DFT results

ordered Sc0.75Al0.25N (#12) | GGA-PBE (remark: doubtful: the gap is so narrow that the bands may be inverted) | electron band mass: 0.27 m0
TaSbO5 (#107), at p = 5 GPa | GGA-PBE | V/N: 18.2 Å^3/atom
MgCr2Te4 (Fd-3m), at 5 GPa | WC | net spin moment: 0.86 μB/atom
AsF5 (I4/m) | PBE+D3(BJ) | lattice parameter a: 6.533 Å | c-axis lattice parameter: 3.856 Å | ρ: 3.429 g/cm^3 | mean nearest-neighbour (NN) spacing: 1.762 Å | distance from fluorine to the closest atom in its first coordination shell: 1.728 Å | largest F–ligand distance in the first coordination shell: 1.928 Å
VNbCN (#156), under biaxial strain of +1.5% in the (11-20) plane | GGA-PBE | lattice parameter a: 2.975 Å | c-axis lattice parameter: 5.349 Å | ρ: 6.965 g/cm^3 | mean nearest-neighbour (NN) spacing: 2.128 Å | distance from niobium to the closest atom in its first coordination shell: 2.196 Å | largest Nb–ligand distance in the first coordination shell: 2.235 Å
Ti2PtZn (#123) | GGA-PBEsol | V/N: 15.1 Å^3/atom
Mg3Na2P2S (#123) | r²SCAN (remark: without LO-TO splitting) | highest phonon wavenumber at q = 0 (without LO–TO splitting): 410 cm^-1
RbBiO2 (#166) | PBE+D3(BJ) | wavenumber of the lowest-lying optical phonon at the Brillouin zone centre (negative if imaginary): 38.02 cm^-1
Zn5S2SeTe2 (#119) | PET-OMAD-S (machine-learned potential) | K0: 61 GPa
SnGe2SiO8 (#6), -1.5% uniaxial strain parallel to [010] | GGA-PBEsol | electron band mass: 0.27 m0
ScGe (#63), (100) plane strained biaxially by +1%, remaining dimensions unchanged | MACE-MPA-0 (machine-learned potential) | strain energy: 2.422 meV per atom | average of the two in-plane principal stresses (tension taken as positive): 1.968 GPa
InGa2Al3N6 (#8), at p = 4 GPa | GGA-PBE | electron band mass: 0.22 m0
CuGaCr2Se6 (#146), +1% strain along the [0001] axis, no transverse cell relaxation | LDA | net spin moment: 0.43 μB/atom
TaVO5 (#31), under biaxial strain of -0.8% in the (010) plane | r2SCAN+D3(BJ) | V/N: 12.7 Å^3/atom; vs experiment: unstrained TaVO5 (Pnma): volume = 16.19 Å³/atom (diffraction)
Ag2CaO2 (#15) | revPBE (remark: without LO-TO splitting) | highest phonon wavenumber at q = 0 (without LO–TO splitting): 495 cm^-1
cotunnite (PbCl2) (#62) | GGA-PBEsol (remark: doubtful) | electron band mass: 0.74 m0